First-principles data

Bi2SSeI2 (Pm), ultrathin sheet, 1L
functional: DFT-LDA
conduction-band effective mass: 0.25 m_e

VPbO3Cl(001) (Pnma), 3.6 Å thin film
functional: r²SCAN+rVV10
theoretical minimum direct band gap: 2.650 eV
measured: bulk VPbO3Cl (Pnma): band gap = 2.25 eV (powder, diffuse reflectance)

Ca2Ga2O5 (Ima2), Zr substituting for Ga (4-fold site), 1 in 8
functional: DFT-LDA
remark: doubtful: it includes the strain energy of another functional's geometry
ΔE_sub: -1.45 eV

TlSeO2F (P21/m)
functional: DFT (PBEsol)
enthalpy of formation: -1.15 eV per atom

ZnFe2MnN (P4/mmm)
functional: PBEsol+DMFT
largest long-lived d-shell local moment in the paramagnetic state: 2.991 μ_B
maximum instantaneous local moment of a d shell: 3.278 μ_B

TiNaS2, slab model of the (11-20) surface, approximately 10 Å thick
functional: HSE12
theoretical electronic band gap: 0.00 eV

InGaF6 (R-3), (11-20) surface, 5.2 Å film
functional: DFT-LDA
IP: 10.13 eV

AlCuSeTe (I212121), Sb replacing Se, 1 out of 8
functional: HSE06 hybrid DFT
remark: doubtful: it includes the strain energy of another functional's geometry
ΔE_sub: 2.30 eV

Ti5Ta2Pd (Fmm2), neutral O interstitial, 32-atom cell
functional: r2SCAN meta-GGA
maximum change in position of a host atom: 0.293 Å

Pd9Hf2La (P4/mmm), neutral La on the Pd site (site 3 of 4), calculated in a cell of 24 atoms
functional: HSE06 hybrid DFT
electronic density of states near the Fermi level (within about 0.4 eV): 0.335 states/eV per atom

ordered Ge1.5Sn1.5Pb (C2)
functional: r2SCAN meta-GGA
mean interatomic distance between tin and its 4 nearest neighbouring atoms: 2.790 Å
mean interatomic distance between lead and its 4 nearest neighbouring atoms: 2.831 Å

cubic CsCdCl3 (Pm-3m), neutral Cs vacancy, 35-atom cell
functional: HSE06 hybrid DFT
theoretical largest energy gap near the Fermi level: 3.043 eV
theoretical ε(lowest unoccupied) − ε(highest occupied): 0.000 eV
measured: undoped CsCdCl3 (P63/mmc): optical gap = 4.75 eV (optical absorption)

ZrBa2Li2S5 (C2/m)
functional: r2SCAN meta-GGA
atomic volume: 23.5 Å3/atom

Au4MnHf(101) (P4/mmm), 9.6 Å thin film
functional: r2SCAN meta-GGA
electronic density of states near the Fermi level (within about 0.2 eV): 0.468 states/eV per atom
spin polarization P close to the Fermi level: -9.81 %
largest atomic spin magnetic moment: 4.237 μ_B

RhIr4(10-11) (R-3m), 4.7 Å thin film
functional: r²SCAN+SOC
electron work function: 5.35 eV

PtCo2Te4 (I41/amd), Se replacing Te, 1 out of 16
functional: HSE06 hybrid DFT
remark: doubtful: it includes the strain energy of another functional's geometry
ΔE_sub: 0.03 eV

ZrYP2 (R-3m)
functional: HSE06 hybrid DFT
electronic density of states near the Fermi level (within about 0.4 eV): 0.311 states/eV per atom

Pt6PdNiGe4 (Pm)
functional: r2SCAN meta-GGA
theoretical electronic band gap: 0.00 eV

RhAuCuZn (F-43m), (110) surface, 10.6 Å film
functional: r²SCAN+D3(BJ)+SOC
electronic density of states near the Fermi level (within about 0.2 eV): 0.348 states/eV per atom

NiSrGe2(11-20) (R-3m), 4.0 Å thin film
functional: HSE06 hybrid DFT
remark: doubtful: it includes the strain energy of another functional's geometry
E_surf: 0.90 J/m²

SnZrS4 (Pmc21)
functional: PET-OMAD-S+D3(BJ) (machine-learned potential)
B_0: 44 GPa

Sc4Y5Mg(110) (P4/mmm), 9.7 Å thin film
functional: DFT (PBEsol)
electron work function: 2.97 eV

AlZnNO(100) (Pca21), 11.0 Å thin film
functional: r²SCAN+D3(BJ)-ATM
E_surf: 1.89 J/m²

RhV7(100) (I4/mmm), 6.3 Å thin film
functional: PBEsol+DMFT
theoretical electronic band gap: 0.00 eV